Simulation summary

Task: estimate the CHGNet 0.3.0 (machine-learned potential) result for GeSi5C6 (P3m1) (+3% uniaxial strain along [11-20], other dimensions held).
Answer: strain energy 7.534 meV/atom and uniaxial stress (+ tensile, − compressive) 7.704 GPa

Q: What does HSE06 hybrid DFT give for a 2D slab of Br3Ti?
A: The EA is 4.29 eV.

Q: What does DFT (PBEsol) give for Au3Be3CdMn (R3, rhombohedral)?
A: The magnetic moment per atom is 0.00 Bohr magnetons per atom.

Task: estimate the r2SCAN meta-GGA result for LaO8V2Y (I-4m2, tetragonal) (remark: doubtful).
Answer: hole effective mass mh* harmonically averaged over directions 1.512 m₀

Task: estimate the DFT-LDA result for Pb3SeSnTe3 (P4/mmm, tetragonal) (under uniaxial strain of -1% in the [110] direction).
Answer: calculated Eg 0.00 eV

Task: estimate the rigid-ion Morse (force field) result for ordered Mg0.75Zn0.25O (P4/mmm, tetragonal).
Answer: total-energy difference E − E_P3m1 -127.7 meV/atom

In the lab, CaCO3 (R-3c) shows a volume of 12.23 Å³/atom (298 K, diffraction).
Task: estimate the optB88-vdW result for calcite CaCO3 (R-3c).
Answer: mean atomic volume 12.4 Å^3/atom

Task: estimate the rev-vdW-DF2 result for CuGaO2 (Cmc2_1, orthorhombic) (+1.5% biaxial strain in (001), no Poisson relaxation).
Answer: strain energy 4.780 meV/atom and ⟨σ∥⟩ (tension positive) 4.541 GPa